| Crystal | Symmetry | Case | Functional | Remark | Result |
|---|---|---|---|---|---|
| rhombohedral YHfN2 | R-3m, no. 166 | - | DFT-LDA | - | density ρ 9.93 g/cm^3; formation energy ΔE_cp relative to the most competing phases -19 meV per atom; electronic DOS g(E_F) 0.21 per eV per atom |
| tetragonal BeZnSn2As4 | I-4, no. 82 | substitutional carbon impurity at the arsenic site (C(As)) | the study of a defect (r²SCAN, against HSE06's band edges) | - | ΔH_f of the defect at E_F = E_VBM + E_g/2 in its most favorable growth limit 2.32 eV; ΔH_f of the defect at E_F = E_VBM + E_g/2 on its energetically preferred site, in its most favorable growth limit 2.32 eV |
| tetragonal Nd4AsS3 | I4/mmm, no. 139 | - | r²SCAN+rVV10 | - | density ρ 6.34 g/cm^3; formation energy ΔE_cp relative to the most competing phases 2 meV per atom; electronic DOS g(E_F) 0.41 per eV per atom |
| trigonal Ti6B | P-31m, no. 162 | - | r2SCAN meta-GGA | - | density ρ 4.33 g/cm^3; cohesion energy 4.92 eV per atom; electronic DOS g(E_F) 1.277 per eV per atom |
| (010) orthorhombic CaHfO3 surface | - | - | HSE06, as a correction to r²SCAN+rVV10 | from the mean of two faces 1.5 eV apart; about 1.2 eV more on a face of like energy | E_vac − E_VBM (HSE06) 6.31 eV; HSE06 electron affinity of the most stable surface 0.15 eV |
| monoclinic Cu3MgFe2O8 | C2/m, no. 12 | - | r²SCAN+U | - | magnetization M 0.5 μB per atom |
| TiGe2O6 | C2/c | - | HSE06 hybrid DFT | - | calculated bandgap energy 5.2 eV |
| triclinic Sr12ZnCo5Si12O42 | P1, no. 1 | - | r²SCAN+U | the magnetic order is undecided | magnetization M 0.0 μB per atom |
| La3PtSn3 | C2/m | (10-1) surface | r2SCAN meta-GGA | - | work function 3.0 eV |
| hexagonal ordered Zr0.25Ti0.75 | P6_3/mmc, no. 194 | - | r2SCAN meta-GGA | - | magnetization M 0.0 μB per atom |
| orthorhombic Sm3GaO6 | Cmc2_1, no. 36 | - | HSE06 hybrid DFT | 4f levels left out | calculated bandgap energy 5.3 eV |
| Pt15AlSn4 | P4/mmm | - | r2SCAN meta-GGA | - | modulus of rigidity (G) 73 GPa; Young's modulus of elasticity 198 GPa |
| cubic Ra2HoTaO6 | Fm-3m, no. 225 | - | r2SCAN meta-GGA | - | ε_∞ (r2SCAN) 4.32 |
| (0001) hexagonal Rh2Bi3 surface | P6_3/mmc, no. 194 | - | r2SCAN meta-GGA | - | surface energy σ 0.5 J/m² |
| BaSrZnWO6 | F-43m | - | r²SCAN+rVV10 | - | enthalpy of formation -2.8 eV per atom |
| monoclinic Cu2ZnSiTe2Se2 | C2, no. 5 | - | HSE06 hybrid DFT | - | calculated direct band gap 1.49 eV; bandgap calculated with spin–orbit coupling (SOC) 1.32 eV |
| cubic HfNi12Ga3 | Im-3m, no. 229 | - | r2SCAN meta-GGA | - | maximum magnetic moment on an individual atom 0.25 μ_B; saturation magnetization 0.16 T; spin polarization ratio at the Fermi energy (absolute value) 75 %; energy by which FM order is favored over the best competing order 11 meV per magnetic atom |
| HfMoN2 | Pnma | - | r2SCAN meta-GGA | - | density ρ 11.59 g/cm^3; formation energy ΔE_cp relative to the most competing phases 15 meV per atom; cohesion energy 6.65 eV per atom; electronic DOS g(E_F) 0.25 per eV per atom |
| monoclinic Au8(AsO4)7(PO4) | C2, no. 5 | pH: 7 | a Pourbaix diagram (r²SCAN, with tabulated energies of ions and oxides) | - | aqueous decomposition free energy ΔG_pbx at 1.23 V and pH 7 0.22 eV per atom; fraction of atoms, not counting oxygen and hydrogen, that pass into solution or the gas phase at pH 7 and a potential of 1.23 V 50 %; V(O-containing solid products)/V(parent) at pH 7, E = 1.23 V 0.0 |
| Ca2Al3Ge | R-3m | - | r2SCAN meta-GGA | - | bulk modulus K 62 GPa |
| Tl2SeO4 | Pnma | gap: G0W0, wavelength: 589, thickness: 500 | r²SCAN+rVV10 with independent particles and G0W0's gap | - | variation of the optical absorption onset with polarisation 0.09 eV; abs. coeff. (589 nm) 0.00 per μm; theoretical maximum solar cell efficiency for a film 500 nm thick 0.0 %; ion-clamped dielectric constant within the independent-particle approximation (IPA) 3.76; V-number 34.6 |
| geikielite (MgTiO3) | R-3, no. 148 | neutral oxygen vacancy (V(O)) | HSE06 hybrid DFT | - | ΔM_tot per vacancy 0.00 μ_B |
| cubic Mn3GaC | Pm-3m, no. 221 | - | r2SCAN meta-GGA | - | density ρ 6.48 g/cm^3; formation energy ΔE_cp relative to the most competing phases -9 meV per atom; cohesion energy 4.18 eV per atom; electronic DOS g(E_F) 0.46 per eV per atom |
| monoclinic Pb2Ti3O8 | C2/m, no. 12 | - | HSE06 hybrid DFT | - | calculated bandgap energy 3.1 eV |